Benchmark for MgCu2-type NdPt2

Net moment: calculated: MS-B86bl 1.122 μB/atom; PBEsol+SOC 1.085 μB/atom; DFT (PBEsol) 1.098 μB/atom; hybrid DFT (HSE06) 1.236 μB/atom; DFT (r2SCAN) 1.167 μB/atom; DFT (LDA) 1.112 μB/atom | experiment: 0.703 μB (saturation moment per atom)
Formation energy: calculated: PBE+D3 -1.027 eV/atom; optB86b-vdW -1.068 eV/atom; MACE-MPA-0 (machine-learned potential) -1.055 eV/atom; HSE06, corrected for spin-orbit coupling -1.143 eV/atom; hybrid DFT (HSE06) -1.171 eV/atom; DFT (r2SCAN) -1.138 eV/atom; DFT (PBEsol) -1.047 eV/atom; vdW-DF2 -1.074 eV/atom; BLYP -1.085 eV/atom; optB88-vdW -1.089 eV/atom; revPBE -1.028 eV/atom; DFT (LDA) -1.061 eV/atom; RPBE -1.024 eV/atom; HSEsol -1.184 eV/atom | experiment: -293.8 kJ/mol, or -1.015 eV/atom (formation enthalpy, powder, direct synthesis calorimetry)
Volume: calculated: PBE+D3 19.17 Å³/atom; revPBE+D3 18.91 Å³/atom; AM05 18.88 Å³/atom; PBE0 19.32 Å³/atom; optB88-vdW 19.82 Å³/atom; DFT (LDA) 18.59 Å³/atom; DFT (PBEsol) 18.96 Å³/atom; DFT (r2SCAN) 19.45 Å³/atom; MACE-MPA-0 (machine-learned potential) 19.83 Å³/atom; DFT (PBE) 19.82 Å³/atom; HSE06+D3 18.44 Å³/atom; vdW-DF2 21.75 Å³/atom; revPBE 20.12 Å³/atom; hybrid DFT (HSE06) 19.31 Å³/atom | experiment: 18.98 Å³/atom (diffraction)
Lattice constant a: calculated: DFT (r2SCAN) 7.754 Å; vdW-DF2 8.052 Å; revTPSS 7.7 Å; r²SCANh 7.739 Å; optB88-vdW 7.806 Å; DFT (LDA) 7.642 Å; HSEsol 7.672 Å; optB86b-vdW 7.748 Å; PBE0 7.741 Å; DFT (PBEsol) 7.661 Å; hybrid DFT (HSE06) 7.738 Å; r²SCAN0 7.715 Å; r²SCAN-L 7.809 Å; DFT (PBE) 7.805 Å | experiment: 7.694 Å (C15 Cu2Mg type)